Simulation summary

CdMn2ZnSe4 [Pm], +1.5% biaxial strain in the (100) plane by MACE-MPA-0 (machine-learned potential) → mean atomic volume 27 Å³ per atom
V3Sc3N8 [P-6, hexagonal] by DFT (r2SCAN) → mean atomic volume 14 Å³ per atom
ScAuO2 [R-3m], at 10 GPa by DFT (r2SCAN) → mean atomic volume 13 Å³ per atom
monoclinic WO3 [P21/c], -1% biaxial strain in the (001) plane by PET-OMat-S (machine-learned potential) (remark: doubtful) → mean atomic volume 14 Å³ per atom [experiment: unstrained WO3 (P21/c): volume = 13.22 Å³/atom (diffraction)]
C54 TiSi2 [Fddd], -2% uniaxial strain along [001] by PET-OMat-S (machine-learned potential) → mean atomic volume 14 Å³ per atom [experiment: unstrained TiSi2 (Fddd): volume = 14.14 Å³/atom (diffraction)]
Cd2Cu2N [P4/mmm, tetragonal], at 6 GPa by PET-MAD-S 1.6 (machine-learned potential) → mean atomic volume 14 Å³ per atom
Ni2CoRuSi8 [P4mm, tetragonal] by DFT (PBE) → mean atomic volume 14 Å³ per atom
Si7C4Ge3 [Imm2, orthorhombic], -3.6% biaxial strain in the (001) plane by DFT (PBEsol) → mean atomic volume 13 Å³ per atom
GeSi2N4 [P21/m, monoclinic] by PET-OMAD-S+D3(BJ) (machine-learned potential) → mean atomic volume 11 Å³ per atom
Zn4MgO5 [R3m, rhombohedral], -0.75% biaxial strain in the (0001) plane by DFT (PBE) → mean atomic volume 12 Å³ per atom
NbTaS5 [Pm, monoclinic] by DFT (r2SCAN) → mean atomic volume 25 Å³ per atom
Pt3NiSi4 [Pm, monoclinic], +1.2% biaxial strain in the (001) plane by MACE-MPA-0 (machine-learned potential) → mean atomic volume 15 Å³ per atom
Ru5NbTa2Ti2 [P4/mmm, tetragonal] by DFT (PBEsol) → mean atomic volume 15 Å³ per atom
GeTi3O8 [P312, trigonal], -3% uniaxial strain along [0001] by DFT (PBEsol) → mean atomic volume 23 Å³ per atom
GaLiO2 [R3m, rhombohedral] by PW91 → mean atomic volume 11 Å³ per atom [experiment: GaLiO2 (Pna21): volume = 10.75 Å³/atom (diffraction)]
Hg4Mg2S3Se3 [P3m1, trigonal] by DFT (r2SCAN) → mean atomic volume 27 Å³ per atom
Li4Mg2SiSn [Cmm2, orthorhombic] by MACE-MPA-0 (machine-learned potential) → mean atomic volume 18 Å³ per atom
InAuNi [P63/mmc, hexagonal] by MACE-MPA-0 (machine-learned potential) → mean atomic volume 17 Å³ per atom
cubic FeVSb by SevenNet-l3i5 (machine-learned potential) → mean atomic volume 16 Å³ per atom
Li3SbS4 [P-43m, cubic] by PBEsol+D3(BJ) → mean atomic volume 26 Å³ per atom
Zn5Mg3O8 [Pm, monoclinic], Pm order with 42% unlike pairs by DFT (LDA) → mean atomic volume 11 Å³ per atom
Li5AsO [F-43m, cubic] by MACE-MPA-0 (machine-learned potential) → mean atomic volume 16 Å³ per atom
GaInPSb [R3m, rhombohedral] by DFT (PBE) → mean atomic volume 28 Å³ per atom
Ge [P43212] by DFT (PBE) → mean atomic volume 22 Å³ per atom [experiment: volume = 20.45 Å³/atom (diffraction)]